Computed values

Zn$_{3}$Zr$_{2}$Hf in #123, (110) surface plane, 9.3 Å thick film by SOGGA => mean density of states in a window of roughly ±0.2 eV centred on E$_{F}$ 0.919 states/eV per atom
Bi$_{2}$Zn$_{2}$Ba in #139, $\mathrm{P_{Bi}}$ defect, x_P = 25% by optB88-vdW (remark: doubtful) => mean density of states in a window of roughly ±0.4 eV centred on E$_{F}$ 0.294 states/eV per atom
Sn$_{5}$In$_{4}$ in #139, $\mathrm{Ga_{Sn}}$ defect (next to 8 In and 4 Sn), substitution level 1/15 by r²SCAN (remark: doubtful) => mean density of states in a window of roughly ±0.4 eV centred on E$_{F}$ 0.443 states/eV per atom
CoPt3 in I4/mmm by r²SCAN => mean density of states in a window of roughly ±0.4 eV centred on E$_{F}$ 1.000 states/eV per atom, spin polarization P close to the Fermi level -25.11 %, maximum local spin moment 2.194 μ_B [lab value: CoPt3 (Pm-3m): ordered moment = 1.64 μB (for Co, polarized neutron diffraction)]
Au$_{3}$BaSi in #107, (100) surface plane, 9.3 Å thick film by TM (remark: doubtful: it includes the strain energy of another functional's geometry) => E$_{surf}$ 0.94 J/m²
MoMg$_{3}$N$_{4}$ in #12, (001) surface plane, 12.1 Å thick film by r²SCAN => ionization potential 4.31 eV
HfZrN2 in Pmmn, (010) surface, 4.5 Å film by r²SCAN (remark: doubtful) => mean density of states in a window of roughly ±0.2 eV centred on E$_{F}$ 0.293 states/eV per atom
Ga$_{2}$AgAu$_{2}$Sc in #164, $\mathrm{Hf_{Sc}}$ defect, substitution level 1/6 by r2SCAN-L (remark: doubtful: it includes the strain energy of another functional's geometry) => substitution energy 0.91 eV
Pt$_{2}$Fe in #139, (001) surface plane, 22.6 Å thick film by HSE => mean density of states in a window of roughly ±0.2 eV centred on E$_{F}$ 0.408 states/eV per atom, spin polarization P close to the Fermi level -32.24 %, maximum local spin moment 3.537 μ_B
ordered PbS$_{0.5}$Se$_{0.5}$ in #141, (110) surface plane, 6.4 Å thick film by TASK => ionization potential 4.06 eV
MgHfNi2Bi2 in I-42d, (110) surface, 6.5 Å film by GGA-PBEsol => average nearest-neighbor distance ⟨d$_{NN}$⟩ 2.591 Å, extent of the slab's atomic coordinates along the surface normal 4.825 Å, shortest interatomic distance d$_{min}$ 2.480 Å
PtRb$_{2}$Te$_{2}$ in #12, $\mathrm{Bi_{Pt}}$ defect, substitution level 1/7 by HSE => substitution energy 1.55 eV
InAl3P2Sb2 in P3m1, neutral In-on-P antisite (next to 3 Al and 1 In), 32-atom cell, from the pure elements by SCAN (remark: doubtful: it includes the strain energy of another functional's geometry) => defect formation enthalpy ΔH$_{f}$ 2.61 eV
VTiCl$_{6}$ in #12, $\mathrm{Co_{V}}$ defect, substitution level 1/4 by r2SCAN+rVV10 => a-axis lattice constant 6.114 Å, cell length b 10.60 Å, length of lattice vector c 5.868 Å, doped-site bond distance d$_{avg}$, averaged over the 6 nearest neighbours 2.409 Å, relative change in mean atomic volume -0.338 %
ScBiSe in P4/nmm by r²SCAN => atomic volume 25.0 Å^3/atom
Ga$_{6}$InP$_{2}$As$_{5}$ in #44, neutral $\mathrm{Cu_{i}}$ defect, 28-atom cell, μ$_{i}$ = μ$_{i}$(pure element) by AM05 (remark: doubtful: it includes the strain energy of another functional's geometry) => defect formation enthalpy ΔH$_{f}$ 2.15 eV
ordered PbS$_{0.25}$Se$_{0.75}$ in #12 by HSE => atomic volume 28.7 Å^3/atom
CrTa$_{3}$ in #123, (110) surface plane, 8.9 Å thick film by r²SCAN => mean density of states in a window of roughly ±0.2 eV centred on E$_{F}$ 0.900 states/eV per atom
PdPt$_{2}$Ge$_{4}$ in #166, (11-20) surface plane, 9.9 Å thick film by r2SCAN+SOC (remark: doubtful: it includes the strain energy of another functional's geometry) => E$_{surf}$ 1.00 J/m²
Ca3Ag3As2Sb in P31m, neutral Ca vacancy, 27-atom cell, from the pure elements by DFT-LDA (remark: doubtful: it includes the strain energy of another functional's geometry) => defect formation enthalpy ΔH$_{f}$ 3.67 eV
IrMn$_{2}$N in #187, $\mathrm{Fe_{Mn}}$ defect, substitution level 1/18 by r2SCAN+rVV10 (remark: doubtful: it includes the strain energy of another functional's geometry) => substitution energy 0.74 eV
TaNiAl2, (110) film, about 8 Å thick (on the ordered crystal's own axes) by GGA-PBEsol => mean density of states in a window of roughly ±0.2 eV centred on E$_{F}$ 0.508 states/eV per atom
Al2PN in Cm, (010) surface, 10.4 Å film by r²SCAN => average nearest-neighbor distance ⟨d$_{NN}$⟩ 1.974 Å, extent of the slab's atomic coordinates along the surface normal 9.781 Å, shortest interatomic distance d$_{min}$ 1.789 Å
AuPd$_{2}$Y$_{3}$Mg$_{3}$ in #189 by PET-MAD-S 1.6 (machine-learned potential) => atomic volume 22.1 Å^3/atom